DFT results

Within r2SCAN meta-GGA, GaGeO₃ (space group P2₁/c, no. 14) is found to have an average volume per atom of 12 Å3/atom.

Within r2SCAN meta-GGA, Ni₅Lu₂B₄ (space group C2/m, no. 12) is found to have an average volume per atom of 11 Å3/atom.

Within r2SCAN meta-GGA, Au₃Y₂La (space group Cmmm, no. 65) is found to have an average volume per atom of 24 Å3/atom.

Within r2SCAN meta-GGA, Zr2IrZn (space group Fm-3m) is found to have an average volume per atom of 18 Å3/atom.

Within r2SCAN meta-GGA, ζ-Fe2N-type V₂C is found to have an average volume per atom of 11 Å3/atom. In experiments on V2C (Pbcn), the volume is 10.99 Å³/atom (diffraction).

Nb₃Te₂ (space group I4/mmm, no. 139) was studied in r2SCAN meta-GGA, where its average volume per atom equals 23 Å3/atom.

BeNi₉Ta₂ (space group P4/mmm, no. 123) was studied in r2SCAN meta-GGA, where its average volume per atom equals 11 Å3/atom.

GaCo₆Ge (space group P4/mmm, no. 123) was studied in r2SCAN meta-GGA, where its average volume per atom equals 11 Å3/atom.

MgB₂O₄ (space group Pbcn, no. 60) was studied in r2SCAN meta-GGA, where its average volume per atom equals 10 Å3/atom.

V₂Ti₃Ge₃ (space group P6₃/mcm, no. 193) was studied in DFT (PBEsol), where its average volume per atom equals 15 Å3/atom.

Zn₂SiO₄ phase IV was studied in r2SCAN meta-GGA, where its average volume per atom equals 12 Å3/atom. As measured, Zn2SiO4 (R-3) has a volume of 12.42 Å³/atom (diffraction).

Within r2SCAN meta-GGA, Ga₃CuP₂Te₂ (space group P4̄m2, no. 115) is found to have an average volume per atom of 24 Å3/atom.